Simulation summary

Formula, Space group, System, Theory, Remark, Result, measured
trigonal Mg9Se8I2, "P-3m1, No. 164", -, r²SCAN+rVV10, -, static dielectric constant ε0 12.1, -
cubic FeIn3O6, "Ia-3, No. 206", -, r²SCAN+U, -, enthalpy of formation -1.84 eV/atom, -
rhombohedral Li2CrO4, "R-3, No. 148", temperature: 300, "Boltzmann equation in PET-MAD, on a structure that the potential relaxed and DFT didn't", -, "ratio of coherences' conductivity κC to total lattice thermal conductivity at 300 K (Boltzmann equation, machine-learned force field) 17 %; Γ_4ph/Γ_total of heat-carrying modes (300 K, BTE, ML potential) 16 %; phonon MFP at 50% of cumulative κL at 300 K from the Boltzmann transport equation with an MLIP 32.5 nm", -
orthorhombic CaGe2O5, "Pbam, No. 55", -, DFT (r2SCAN), -, me* 0.34 m0, -
rhombohedral LiAsTe2, "R-3m, No. 166", -, r²SCAN+rVV10, -, enthalpy of formation -0.39 eV/atom, -
CsPO3, P21/c, -, r²SCAN+rVV10, -, "maximum phonon frequency ω_max at the Gamma point (no NAC) 1275 cm-1; differential Raman cross-section per unit volume of the most intense peak between 120 and 400 cm⁻¹ 14.5 10⁻⁹ per cm and steradian; total Raman dS/dΩ (non-LO modes, 120–400 cm⁻¹) 36.6 10⁻⁹ per cm and steradian; area of the most intense Raman band in the 120–400 cm⁻¹ range as a percentage of the full-spectrum area 10 %", -
monoclinic NO2Cl, "P2_1, No. 4", -, optB86b-vdW, -, cell volume per atom 17.6 Å³/atom, -
CaMg4Sb2Te2, R-3m, -, "r²SCAN, averaged at 300 K", -, average effective mass of holes 0.95 m0, -
C14 LuMg2, -, -, PBEsol with the coupling to phonons, -, linear specific heat coefficient 8.97 mJ/(mol K²), -
monoclinic Sr3As8P6, "P2_1/c, No. 14", -, r²SCAN+rVV10, -, frequency of the lowest-lying optic mode at the zone centre 33 cm-1; highest zone-centre vibrational frequency including the LO shift 378 cm-1, -
LiF, Fm-3m, -, DFT (r2SCAN), without LO-TO splitting, maximum zone-center phonon frequency (no LO-TO splitting) 319 cm-1, highest zone-centre phonon 305.2 cm⁻¹
rhombohedral BiBr3, "R-3, No. 148", -, DFT (r2SCAN), -, high-frequency relative permittivity 4.60, -
monoclinic RuP4, "C2/c, No. 15", -, DFT (r2SCAN), -, high-frequency relative permittivity 15.64; lowest optical phonon frequency 142 cm-1; highest zone-centre vibrational frequency including the LO shift 573 cm-1; highest principal index of refraction 4.17; average Born effective charge of Ru -4.31 e, -
rhombohedral RbRh2TaO6, "R-3, No. 148", -, DFT (r2SCAN), -, cell volume per atom 16.3 Å³/atom, -
tetragonal AgYTe2, "P-42_1m, No. 113", -, DFT-PBE, -, volumetric mass density 6.26 g/cm3; decomposition energy ΔEd (compound minus competing phases) -7 meV per atom; cohesive energy (E_coh) 3.82 eV/atom, "density 6.45 g/cm³ (tetragonal, AgGdTe2 type, X-ray)"
trigonal Mg3SnBr6Cl2, "P-3m1, No. 164", -, r²SCAN+rVV10, -, volumetric mass density 3.76 g/cm3; decomposition energy ΔEd (compound minus competing phases) 59 meV per atom; cohesive energy (E_coh) 3.26 eV/atom, -
monoclinic BiIBr2, "C2/m, No. 12", -, hybrid DFT (HSE06), -, calculated E_gap 2.26 eV, -
monoclinic LiZn2Cl5, "P2_1, No. 4", -, r²SCAN+rVV10, -, volumetric mass density 2.81 g/cm3; decomposition energy ΔEd (compound minus competing phases) 27 meV per atom; cohesive energy (E_coh) 3.02 eV/atom, -
tetragonal Pt5TlSb, "P4/mmm, No. 123", -, DFT (r2SCAN), -, net spin moment 0.00 μB per atom, -
CaY2Te2Br4, C2/m, -, DFT (r2SCAN), -, calculated E_gap 2.23 eV, -
cubic NiGa, "P2_13, No. 198", -, "PBEsol, at 300 K with vibrations", -, "finite-temperature volume V at 300 K (DFT-PBEsol, vibrations included) 12.31 Å³/atom", NiGa (Pm-3m): volume 12.02 Å³/atom (diffraction)
tetragonal KNaH2, "I-4m2, No. 119", -, r²SCAN+rVV10, -, volumetric mass density 1.49 g/cm3; cohesive energy (E_coh) 1.91 eV/atom, -
tetragonal Ca3Pb4Ge, "I4/mcm, No. 140", -, DFT (r2SCAN), -, enthalpy of formation -0.44 eV/atom, -
monoclinic K3OBr, "C2/m, No. 12", -, hybrid DFT (HSE06), -, calculated E_gap 1.88 eV, -
RbAu, P63/mmc, -, r²SCAN+rVV10, -, cell volume per atom 35.8 Å³/atom, RbAu (Pm-3m): volume 34.64 Å³/atom (diffraction)
cubic YMgHg2, "Fm-3m, No. 225", -, DFT (r2SCAN), -, bulk resistivity at room temperature 10.6 μΩ-cm, -
tetragonal CsNa2AsS4, "I-42m, No. 121", -, r²SCAN+rVV10, -, net spin moment 0.00 μB per atom, -
orthorhombic Li2SrNF, "Cmcm, No. 63", -, hybrid DFT (HSE06), -, calculated direct band gap 2.08 eV, -
tetragonal PrH3, "I4/mmm, No. 139", -, DFT (r2SCAN), 4f moments left out, net spin moment 0.00 μB per atom, -
MgBeSe2, I-42d, -, DFT (r2SCAN), -, static dielectric constant ε0 in the Fröhlich polaron model 7.6, -
rhombohedral NaAlS2, "R-3m, No. 166", -, r²SCAN+rVV10, -, net spin moment 0.00 μB per atom, -
tetragonal CaCuSb2, "P4/nmm, No. 129", -, r²SCAN+rVV10, -, cell volume per atom 23.6 Å³/atom, -